DFT results

## KLuS2 (R-3m)
HSE06@PBE results
computed E_gap: 3.42 eV
measured: optical gap = 4.03 eV (at room temperature, by photoluminescence excitation, on Eu-doped single-crystalline platelets)

## ordered GaSe0.5S0.5, 2D slab, -0.5% biaxial strain in its plane
r2SCAN results
remark: doubtful
ionisation energy: 6.36 eV

## Al2 B3 N4 P1 (Imm2), +2.25% shear strain between [001] and [100]
PBE results
lowest ω_opt(Γ) (< 0 if imaginary): 209.2 cm⁻¹

## CdAuSb (P4/nmm)
LDA results
ρ_calc: 10.02 g/cm3
average nearest-neighbour interatomic distance: 2.788 Å
length of lattice vector a: 5.066 Å
c-axis length: 5.567 Å
⟨d⟩ from the Cd site to its 6 NNs: 2.925 Å

## Cd3 Ta1 (I4/mmm), at 8 GPa
PBE results
length of lattice vector a: 4.186 Å
c-axis length: 8.583 Å
ρ_calc: 11.44 g/cm3
average nearest-neighbour interatomic distance: 2.960 Å
⟨d⟩ from the Ta site to its 12 NNs: 2.985 Å

## ordered Sn0.5Ge0.5Se (P4/mmm)
SCAN results
volume: 24.6 Å^3/atom

## ordered HfS0.75Se0.25Te (P3m1)
r2SCAN results
mean density of states in a window of roughly ±0.4 eV centred on E_F: 0.150 states/eV per atom

## Cu2InScO4 (P2/m)
PBEsol results
remark: doubtful
hole effective mass (harmonic mean over directions): 3.482 m0

## L11 NiCu, -1.6% uniaxial strain along [1-100]
LDA results
volume: 10.3 Å^3/atom

## Cd1 S6 Zn5 (P3m1), +1% biaxial strain in the (0001) plane
PET-OMat-S (machine-learned potential) results
strain energy: 1.682 meV/atom
mean in-plane stress (negative in compression): 1.260 GPa

## ordered Hf0.25Zr0.75S2 (P-42m)
PBE results
remark: without LO-TO splitting
maximum zone-center phonon frequency (no LO-TO splitting): 374 cm⁻¹

## Ca1 Fe1 Nb1 O6 Pb1 (F-43m)
r2SCAN results
mean density of states in a window of roughly ±0.2 eV centred on E_F: 0.563 states/eV per atom
DOS spin polarization near E_F: -53.13 %
largest local magnetic moment (spin contribution): 1.821 μB

## Br1 Ca1 H1 (P4/nmm)
PBE+D3 results
remark: without LO-TO splitting
maximum zone-center phonon frequency (no LO-TO splitting): 1014 cm⁻¹

## Mg1 N2 Sn1 (P3m1)
PET-OMat-S (machine-learned potential) results
lowest ω_opt(Γ) (< 0 if imaginary): 129.1 cm⁻¹

## ordered Ba1.5Sr1.5MnN3 (P-6), +4.5% biaxial strain in the (0001) plane, other dimensions held
revPBE results
magnetic moment: 0.15 Bohr magnetons per atom

## Cu1 Ni1 O2 (P4/mmm)
LDA results
remark: doubtful
volume: 8.6 Å^3/atom

## Ge1 Mg1 Sb2 (Pna21)
PBE results
hole effective mass (harmonic mean over directions): 0.102 m0

## Bi1 In1 La2 O6 (P-6m2)
RPBE results
electron effective mass: 0.70 m0

## As1 Cl1 Ga1 Li1 (I212121), +2% biaxial strain in the (010) plane, other dimensions held
r2SCAN+D3(BJ) results
computed E_g (direct): 1.538 eV

## Nb1 O4 Sc1 (P-4m2), at 5 GPa
PBE results
length of lattice vector a: 3.493 Å
c-axis length: 5.183 Å
ρ_calc: 5.302 g/cm3
average nearest-neighbour interatomic distance: 2.010 Å
shortest bond length from Sc to its first coordination sphere: 2.047 Å
largest Sc–ligand distance in the first coordination shell: 2.047 Å

## As1 Cd1 F1 Sr1 (P4/nmm)
PBEsol results
remark: doubtful
hole effective mass (harmonic mean over directions): 0.297 m0

## rock-salt RbCl (Fm-3m)
PBEsol results
relative permittivity ε_r (electronic contribution, averaged over directions): 2.394
measured: electronic permittivity = 2.2 (NaCl type, infrared reflectivity oscillator fit)

## Li4C2PN3 (Amm2), +2.4% uniaxial strain along [001]
PBEsol results
computed E_gap: 2.21 eV

## Nb7 Zr1 (P2/m), -0.75% biaxial strain in the (100) plane
PBEsol results
mean density of states in a window of roughly ±0.2 eV centred on E_F: 1.537 states/eV per atom
mean in-plane stress (negative in compression): -1.044 GPa

## tetragonal PbTiO3
PBEsol results
remark: without LO-TO splitting
maximum zone-center phonon frequency (no LO-TO splitting): 653 cm⁻¹
measured: highest zone-centre phonon = 794 cm⁻¹ (tetragonal, single crystal, A1(LO3) mode, Raman)

## Cd1 S1 Se1 Sn1 (Pm), -1.5% biaxial strain in the (001) plane
rev-vdW-DF2 results
mean density of states in a window of roughly ±0.2 eV centred on E_F: 0.116 states/eV per atom
strain energy: 2.699 meV/atom
mean in-plane stress (negative in compression): -1.260 GPa

## Ba1 Nb1 O6 Sr1 Ti1 (F-43m)
SevenNet-l3i5 (machine-learned potential) results
formation enthalpy: -2.94 eV/atom

## ordered InP0.5As0.5 (P-4m2), at 1 GPa
PBE results
remark: without LO-TO splitting
maximum zone-center phonon frequency (no LO-TO splitting): 286 cm⁻¹

## B1 LuSe
PBE results
ρ_calc: 9.370 g/cm3
average nearest-neighbour interatomic distance: 2.823 Å
length of lattice vector a: 5.646 Å
⟨d⟩ from the Lu site to its 6 NNs: 2.823 Å
measured: a = 5.572 Å (NaCl type, 298 K)

## Ba1 Fe1 H6 Mg1 (F-43m)
PBEsol results
remark: doubtful
hole effective mass (harmonic mean over directions): 6.713 m0

## Ga (Cmce), -1.2% biaxial strain in the (001) plane
SevenNet-0 (machine-learned potential) results
remark: doubtful: it relaxed to a cell whose proportions differ from the given one's by over 8%; without LO-TO splitting
maximum zone-center phonon frequency (no LO-TO splitting): 185 cm⁻¹
measured: unstrained Ga (Cmce): highest zone-centre phonon = 246 cm⁻¹ (Raman scattering)

## zinc-blende GaBi (F-43m), -1.6% uniaxial strain along [001]
r2SCAN results
remark: doubtful: the k-mesh, or the interpolation on it, may be too coarse
mean density of states in a window of roughly ±0.2 eV centred on E_F: 0.065 states/eV per atom